We ran PBEsol on rhombohedral Sc4Ba3O9 in R-3m, no. 166 and found that its elastic constant C33 is 275.8 GPa, its elastic constant C44 is 45.61 GPa, its Hill-averaged Poisson ratio is 0.280, its aggregate compressional wave velocity VP is 6.367 km/s, its isotropic aggregate VS is 3.522 km/s and its θD^el is 483.4 K.
When tetragonal RhRuBaP2 in I-4m2, no. 119 is calculated with rVV10, the density of states N(E) averaged over approximately EF ± 0.2 eV is 0.410 states/eV per atom.
We ran r2SCAN on trigonal Ga6P4AsSb in P3m1, no. 156 and found that its lowest q = 0 optical phonon frequency ν_opt (minus sign if imaginary) is 39.24 cm⁻¹, its mean κ_lat (T = 300 K) is 24.97 W/m-K, its κ_lat ⊥ c at 300 K is 30.38 W/m-K and its mean κ_lat of the monoisotopic crystal at T = 300 K is 25.77 W/m-K.
When tetragonal Ga3BN2P2 in P-4m2, no. 115 is calculated with LAK, the formation energy from the elements is -0.41 eV per atom.
We ran MACE-MPA-0 (machine-learned potential) on tetragonal Pt2WTi3 in P4/mmm, no. 123 (remark: without LO-TO splitting) and found that its highest Γ-point phonon frequency is 264 cm⁻¹.
We ran SevenNet-l3i5 (machine-learned potential) on orthorhombic IrNb5 in Cmmm, no. 65 and found that its V/N is 17.7 A^3/atom.
When monoclinic ordered SrSiAs0.5P1.5 in C2, no. 5 is calculated with HSE06, the directional harmonic mean hole mass ⟨1/mh*⟩⁻¹ is 0.373 m_e and the mixing enthalpy with respect to I-42d SrSiAs2 and I-42d SrSiP2 is 1.730 meV/atom.
We ran HSE06 on monoclinic VScO4 in P2/c, no. 13 (-1.6% uniaxial strain along [010]) and found that its calculated minimum direct band gap is 3.563 eV. Experiment gives unstrained VScO4 (I41/amd) an optical gap of 3.49 eV (77 K, lowest band of the luminescence excitation spectrum).
We ran PET-OMat-S (machine-learned potential) on rhombohedral SrCdICl3 in R3m, no. 160 (remark: doubtful: it relaxed to a cell whose proportions differ from the given one's by over 8%) and found that its V/N is 35.6 A^3/atom.
When rhombohedral AuPt in R-3m, no. 166 (on the lattice of PtPd) is calculated with PBEsol (remark: without LO-TO splitting), the highest Γ-point phonon frequency is 221 cm⁻¹.
When hexagonal GaPtBa in P63/mmc, no. 194 (on the lattice of SrPtGa) is calculated with HSE06, the density of states N(E) averaged over approximately EF ± 0.2 eV is 0.610 states/eV per atom.
We ran LDA on orthorhombic FeZr2 in Cmcm, no. 63 and found that its calculated E_gap is 0.00 eV. When FeZr2 (I4/mcm) is measured, the band gap is 0 eV (a metal, no gap).
When orthorhombic Cd2MgS3 in Immm, no. 71 (+4.5% shear strain between [010] and [001]) is calculated with WC, the calculated minimum direct band gap is 0.645 eV.
When trigonal Nb2HfSrO8 in P-3m1, no. 164 is calculated with PET-OMat-S (machine-learned potential), the lowest q = 0 optical phonon frequency ν_opt (minus sign if imaginary) is -45.38 cm⁻¹.
When tetragonal AlGa2AuAs4 in I-42m, no. 121 is calculated with r²SCAN+SOC, the V/N is 23.1 A^3/atom.
When monoclinic NiCo7Ti4 in P2/m, no. 10 is calculated with r2SCAN, the formation energy from the elements is -0.17 eV per atom.